DFT results

| crystal | space group | case | functional | mean atomic volume [Å³/atom] | experiment |
|---|---|---|---|---|---|
| SnSi4C5 | #119 | - | GGA-PBE | 12 | - |
| orthorhombic barium indate | - | uniaxial strain ε = -1.5% along [100] | GGA-PBEsol | 17 | unstrained Ba2In2O5 (Ima2): volume 16.97 Å³/atom (diffraction) |
| SnTiWTe6 (tin titanium tungsten telluride) | #8 | - | GGA-PBE | 29 | - |
| SnGeTe2 | #123 | - | r²SCAN | 30 | - |
| CsBaI3 | Pm-3m | - | GGA-PBE | 63 | - |
| NaO | P42/mmc | - | r²SCAN | 16 | NaO (P-62m): volume 12.40 Å³/atom (diffraction) |
| Pb2ZrSnO6 | R3m | at 7.5 GPa | GGA-PBEsol | 13 | - |
| CoZnO3 (cobalt zinc oxide) | #148 | uniaxial strain ε = +1% along [0001] | GGA-PBEsol | 9 | - |
| YSc3In3N7 (yttrium scandium indium nitride) | #160 | - | PET-OMAD-S (machine-learned potential) | 12 | - |
| alpha-lithia | - | (001)-plane biaxial strain: +3.6% | r2SCAN+D3(BJ) | 9 | unstrained Li2O (Fm-3m): volume 8.19 Å³/atom (diffraction) |
| GaVC2 (gallium vanadium carbide) | #186 | - | revPBE | 13 | - |
| simple cubic tin | - | - | RPBE | 31 | Sn (I41/amd): volume 27.06 Å³/atom (298 K, diffraction) |
| Li2NbOsN6 (lithium niobium osmium nitride) | #148 | - | MACE-MPA-0 (machine-learned potential) | 12 | - |
| La3Cs3Si2I4 | #9 | - | PET-OMat-S+D3(BJ) (machine-learned potential) | 43 | - |
| YGa2AlN4 (yttrium gallium aluminum nitride) | #6 | (001)-plane biaxial strain: -2.4% | PET-OMat-S (machine-learned potential) | 13 | - |
| GeSi3 | P-3m1 | - | PET-OMAD-S (machine-learned potential) | 21 | - |
| Co2OS | #166 | ferromagnetic (11-20) planes stacked antiferromagnetically | GGA-PBEsol | 10 | - |
| LiAgCl2 (lithium silver chloride) | #166 | uniaxial strain ε = +1.6% along [1-100] | GGA-PBEsol | 19 | - |
| BaPbHf2O6 (barium lead hafnium oxide) | #123 | (001)-plane biaxial strain: +1.6% | GGA-PBEsol | 14 | - |
| SnHfO4 | Cmmm | - | rVV10 | 13 | - |
| TiPdNi2Si4 (titanium palladium nickel silicide) | #6 | (001)-plane biaxial strain: -1% | DFT-LDA | 13 | - |
| Hg3S2Se | #5 | - | MACE-MPA-0+D3(BJ) (machine-learned potential) | 25 | - |
| Hg2SeTe | #156 | - | RPBE | 35 | - |
| HfGeO4 (hafnium germanate) | #119 | 6 GPa | r2SCAN+rVV10 | 12 | HfGeO4 (I41/a) at ambient pressure: volume 10.34 Å³/atom (diffraction) |
| SrLa intermetallic | #187 | - | PET-MAD-S 1.6 (machine-learned potential) | 43 | - |
| Zn4GeSi3Sb8 | #81 | - | MACE-MPA-0+D3(BJ) (machine-learned potential) | 28 | - |
| LiPdGa2 intermetallic | #225 | 10 GPa | r²SCAN | 13 | LiPdGa2 (Fm-3m) at ambient pressure: volume 13.87 Å³/atom (diffraction) |
| SiGe | #156 | (10-10)-plane biaxial strain: -1% | GFN1-xTB (tight binding) | 23 | - |
| Sr2ZrSnO6 (strontium zirconium tin oxide) | #225 | - | rigid-ion Morse (force field) | 14 | - |
| NbWS2Se2 | #156 | - | PBE+D3(BJ) | 19 | - |
| pyrite-type germania | - | 12 GPa | CHGNet 0.3.0+D3(BJ) (machine-learned potential) | 8 | GeO2 (P42/mnm) at ambient pressure: volume 9.20 Å³/atom (diffraction) |
| GeSi11C2 | #160 | (0001)-plane biaxial strain: +2.4% | GGA-PBEsol | 18 | - |